Calculated properties

PtSnTe (space group Pbca), pH: 7, window: potential by a Pourbaix diagram (r²SCAN, with tabulated energies of ions and oxides) -> Pourbaix decomposition energy at pH 7 and 1.23 V 2.72 eV per atom, mole fraction of constituent elements other than O and H leached or evolved as gas at 1.23 V, pH 7 33 %, volume of oxygen-bearing solid decomposition products relative to the original volume at 1.23 V and pH 7 1.0, minimum electrode potential for stability in water at pH 7 -0.40 V, maximum stable potential E_max in water (pH 7) 0.21 V
Nb4KSi8N16 (space group No. 187) by r²SCAN -> total magnetic moment per atom 0.00 μ_B/atom
Ba23PbB8O24P8 (space group No. 156), (11-20) face by r²SCAN -> γ_surf 1.70 J m-2
LaPd6ThS8 (lanthanum palladium thorium sulfide) (space group No. 200) by GGA-PBEsol -> calculated electronic band gap 0.00 eV